Calculated properties

Calculations on the thallium samarium holmium sulfide Tl2SmHoS4 in #10 with r²SCAN+rVV10 shifted to the HSE06 gap yield a long-wavelength refractive index of 2.59, an ion-clamped dielectric constant of 6.69, an optical constant n at 589 nm of 2.77, a long-wavelength birefringence of 0.066, a 589 nm birefringence of 0.084 and a direct absorption onset at α = 1 μm⁻¹ of 3.14 eV.

With r2SCAN meta-GGA, we obtain for the La-Pd-In compound LaPdIn in #189 a real permittivity ε′ at 633 nm of -0.21 and an imaginary relative permittivity (2nk) at 633 nm of 20.

Calculations on the Y-Fe-Ni compound YFeNi4 in #65 with r2SCAN meta-GGA yield an ε″ (interband, 3 eV) of 13 and an ε″ (interband, 5 eV) of 6.0.

With r2SCAN meta-GGA, we obtain for LaNiRhSbP in P4/nmm a calculated density of 8.00 g cm⁻³.

Calculations on the tantalum selenide Ta2Se in #12 with r2SCAN meta-GGA yield a calculated E_gap of 0.0 eV. In experiments on Ta2Se (P4/nmm), the band gap is 0 eV (a metal, no gap).

Calculations on InSb2Se3 in #164 with r²SCAN+rVV10 yield an optical reflectivity R at 450 nm of 48 %, an optical reflectivity R at 550 nm of 43 %, an optical reflectivity R at 633 nm of 46 % and an optical reflectivity R at 650 nm of 47 %.

With r2SCAN meta-GGA, we obtain for LaPtIn5 in P4/mmm an unscreened Drude plasma energy of 5.28 eV, a smallest eigenvalue of the unscreened plasma frequency tensor of 4.40 eV, a first (lowest) plasmon energy of 11.95 eV, a localized surface plasmon resonance quality factor −ε1/ε2 at 633 nm of 0.36, a solar absorptivity of the opaque material of 36 % and a VLT (10 nm film) of 21 %.

Calculations on the calcium lead sulfide CaPb2S3 in #71 with r²SCAN shifted to the HSE06 gap + spin-orbit coupling yield a na(589 nm) of 3.59, a refractive index nb at 589 nm of 3.99 and a nc(589 nm) of 3.64.